Computed values

formula; space group; system; method; remark; theoretical minimum direct band gap [eV]; measured
wurtzite BeSe; -; +1.5% (0001) biaxial strain; DFT-PBEsol; -; 3.747; unstrained BeSe (zincblende, F-43m): smallest direct gap 5.5 eV (direct gap at zone centre)
SnTeSeO₈; P3m1; cell parameters taken from SnMoTeO₈; DFT-PBE; -; 0.704; -
TiSi3C4; P3m1; -4.5% uniaxial strain along [11-20]; GW (G₀W₀@PBE); -; 1.581; -
PbBr₂; P4₂/mnm; -; DFT-PBEsol; -; 2.577; PbBr2 (Pnma): band gap 4.1 eV (8 K, two-photon excitation spectroscopy)
MoSeTe; R3m; -; DFT-PBEsol; -; 1.306; -
Sn3Ge3Si2; P3m1; -; DFT-HSE06; doubtful: the step to a band edge, which was taken from another method's bands, may not hold here; 0.439; -
AuSe2NbO7; Cmcm; -; B3LYP; -; 2.277; -
anti-CdCl2-type Cs₂O; -; external pressure of 1 GPa; PBE+D3; -; 1.780; Cs2O (R-3m) at ambient pressure: smallest direct gap 2.2 eV (powder, 4.2 K, optical absorption)
W₂MoO₉; Cmmm; -4.5% (010) biaxial strain; HSE06@PBE; -; 2.531; -
GeSiO₄; C2; -; HSE06@PBE; -; 6.220; -
NaBiS₂; R3̄m; -; PBE+D3(BJ); -; 1.549; NaBiS2 (alloy, Fm-3m): band gap 1.4 eV (nanostructure, optical absorption)
BaB₂S₄; Cc; +2.4% (100) biaxial strain; PBEsol+D3; -; 2.511; -
8H-SiC; -; uniaxial [0001] strain of -3%; DFT-r2SCAN; -; 3.260; unstrained SiC (cubic, F-43m): smallest direct gap 6.0 eV (300 K)
CsLiPb₂Cl₆; P4/mmm; external pressure of 6 GPa; DFT (LDA); -; 1.446; -
LiNbO3-type MgSiO₃; -; uniaxial [0001] strain of -1.5%; HSE06@PBE; -; 7.190; unstrained MgSiO3 (enstatite, Pbca): band gap 8.8 eV (300 K, normal-incidence specular reflectance)
Ga₅AlP₆; Cm; +2.25% shear deformation between [001] and [010]; DFT-PBEsol; -; 1.563; -
rock-salt MgS; Fm-3m; +1% biaxial strain in the (001) plane; DFT-PBEsol; -; 3.562; -
rock-salt BaTe; -; -; PBEsol0; -; 3.362; -
SrO; P6₃/mmc; initialized in the P63/mmc phase; GW (G₀W₀@PBE); -; 4.583; SrO (NaCl structure, Fm-3m): smallest direct gap 5.79 eV (2 K, at X)
SbAsV₂O₈; P1; cell parameters taken from SbAsTa₂O₈; HSEsol; -; 2.117; -
lithium niobate-type ZnGeO₃; -; +1% (101̄0) biaxial strain; DFT (LDA); -; 1.694; -
SnGeO₄; Cmmm; -0.5% (001) biaxial strain; GW (G₀W₀@PBE); -; 2.715; -
BaSrCa₂Ti₄O₁₂; I4/mmm; -; PW91; -; 1.834; -
Ba₂ZrTiO₆; Fm3̄m; -; HSEsol; -; 3.665; -